Q: What does r2SCAN0 give for chalcopyrite MgSiP2 (I-42d)?
A: The calculated Eg (direct) is 2.80 eV.
In experiments on it, the band gap is 2.34 eV (chalcopyrite, UV-vis-NIR transmittance).